Formula & Symmetry & Case & measured & Method & V/N [Å3/atom] \\
\hline
cubic BaTiO₃ & #221 & ε_biax = -1.2% in the (111) plane & unstrained BaTiO3 (Pm-3m): volume 12.86 Å³/atom (diffraction) & PBE+U & 13.1 \\
Sr₂HfPbO₆ & #225 & at a pressure of 3 GPa & - & MACE-MPA-0 (machine-learned potential) & 14.6 \\